orthorhombic CsZnAuSe2 (cesium zinc gold selenide) (Cmme)
functional: r²SCAN+rVV10
magnetic moment: 0.0 Bohr magnetons per atom

DyNiGe (Pnma)
functional: PBE
formation enthalpy: -0.8 eV per atom

tetragonal Sr2CoO4 (strontium cobalt oxide) (I4/mmm)
functional: r²SCAN+rVV10
formation enthalpy: -2.4 eV per atom

orthorhombic Rh-Zn compound Rh3Zn5 (Cmmm)
functional: r²SCAN+rVV10
density: 9.98 g/cm^3
energy relative to the most stable decomposition products: 3 meV per atom
cohesive energy per atom: 3.67 eV per atom
density of states at the Fermi energy: 0.23 per eV per atom

orthorhombic LiHS (Cmc2_1)
functional: r2SCAN
cell volume per atom: 15 Å3/atom
lab value: LiHS (Ama2): volume 15.90 Å³/atom (diffraction)

monoclinic Fe-Rh-Al compound Fe8Rh3Al (Pm)
functional: r2SCAN
density: 8.60 g/cm^3
cohesive energy per atom: 5.04 eV per atom
density of states at the Fermi energy: 0.428 per eV per atom

emplectite (BiCuS2)
functional: r²SCAN+rVV10
formation enthalpy: -0.4 eV per atom
lab value: formation enthalpy -138.2 kJ/mol (298 K, EMF)

monoclinic PdCl2 (palladium chloride) (C2/m)
functional: PBE
formation enthalpy: -0.5 eV per atom
lab value: PdCl2 (phase not stated): formation enthalpy -189.9 kJ/mol (298 K)

SrGaSiH (P3m1)
functional: HSE06
calculated smallest valence-to-conduction band separation at the same k-point: 1.73 eV

monoclinic Cs2NiCrCl6 (cesium nickel chromium chloride) (C2/m)
functional: r²SCAN+U
cell volume per atom: 28 Å3/atom

hexagonal Zr-Sn compound Zr5Sn3 (P6_3/mcm)
functional: r2SCAN
density: 7.40 g/cm^3
cohesive energy per atom: 5.39 eV per atom
density of states at the Fermi energy: 0.49 per eV per atom

cubic Mg-Ni-Ir compound Mg2NiIr (Fm-3m)
functional: r2SCAN
cell volume per atom: 14 Å3/atom

tetragonal K2SrP4O12 (I-4)
functional: HSE06
calculated smallest valence-to-conduction band separation at the same k-point: 7.70 eV

BaCe2YbO6 (R3)
functional: r2SCAN
max. atomic moment: 0.67 Bohr magnetons
volume magnetization μ0M: 0.00 T
spin polarization ratio at the Fermi energy (absolute value): 100 %
min(E_non-FM) − EFM: -2 meV per magnetic atom

tetragonal Gd-Au-In compound Gd2Au2In (P4/mbm)
functional: r2SCAN
density: 11.39 g/cm^3
energy relative to the most stable decomposition products: -12 meV per atom
cohesive energy per atom: 4.31 eV per atom
density of states at the Fermi energy: 0.51 per eV per atom

triclinic NH4SF3 (P1)
functional: r²SCAN+D4
formation enthalpy: -1.0 eV per atom

tetragonal BaAg2SiTe4 (I-42m)
functional: r²SCAN+rVV10
formation enthalpy: -0.6 eV per atom

rhombohedral ZnHfO3 (zinc hafnium oxide) (R-3)
functional: HSE06
calculated smallest valence-to-conduction band separation at the same k-point: 5.93 eV
density: 8.34 g/cm^3
energy relative to the most stable decomposition products: 117 meV per atom

orthorhombic MnNbAsO2 (Ama2)
functional: r2SCAN
calculated E_gap: 0.2 eV

tetragonal LiGaTe2 (lithium gallium telluride) (P-42c)
functional: r²SCAN+D4
cell volume per atom: 29 Å3/atom

triclinic B32O27S14 (P1)
functional: r²SCAN+rVV10
B0: 56 GPa

cubic Cs2KYBr6 (cesium potassium yttrium bromide) (Fm-3m)
functional: G0W0 from r²SCAN
calculated direct–fundamental quasiparticle gap difference (G₀W₀, electron–hole interaction neglected): 0.00 eV

Bi2O2(SeO3) (Aem2)
functional: r2SCAN
magnetic moment: 0.0 Bohr magnetons per atom

K2SnBi2 (Ibam)
functional: HSE06
calculated E_gap: 0.7 eV

Eu2SiO4 (P21)
functional: r2SCAN
max. atomic moment: 6.77 Bohr magnetons
volume magnetization μ0M: 1.59 T
min(E_non-FM) − EFM: 4 meV per magnetic atom
lab value: Eu2SiO4 (P21/c): ordered moment 6.45 μB (for Eu, saturation magnetization per Eu ion); Eu2SiO4 (orthorhombic, Pnma): saturation moment per atom 1.86 μB (single crystal, 0 K)

monoclinic BiCdSe2I (C2/m)
functional: optB86b-vdW
magnetic moment: 0.0 Bohr magnetons per atom

cubic TlTaCl6 (thallium tantalum chloride) (F-43m)
functional: r²SCAN+rVV10
density: 4.25 g/cm^3
energy relative to the most stable decomposition products: 25 meV per atom
cohesive energy per atom: 3.89 eV per atom

monoclinic SeOBr2 (P2_1)
functional: HSE06
calculated smallest valence-to-conduction band separation at the same k-point: 2.94 eV

LiCrGeO4 (Imma)
functional: r²SCAN+U
frozen-geometry energy gain of ferromagnetic over antiparallel order: -15.6 meV per magnetic atom
change in ferromagnetic stabilization energy per 1% increase in volume: 2.04 meV per magnetic atom
FM/AFM ratio of local magnetic moment magnitudes: 1.01
relative volume excess of the ferromagnetic state over the antiparallel spin state: 0.31 %
fraction of the energy advantage of antiparallel over parallel spins lost on a 1% increase in volume: 13.1 %
E(FM) − E(AFM) with both orders on one fixed structure: 16 meV per magnetic atom

triclinic AgPbF6 (silver lead fluoride) (P-1)
functional: r²SCAN+rVV10
cell volume per atom: 15 Å3/atom

rhombohedral NaSbF6 (R-3)
functional: HSE06
calculated E_gap: 7.8 eV

orthorhombic NaBeF3 (sodium beryllium fluoride) (Pnma)
functional: r²SCAN+rVV10
density: 2.51 g/cm^3
energy relative to the most stable decomposition products: 48 meV per atom
cohesive energy per atom: 4.84 eV per atom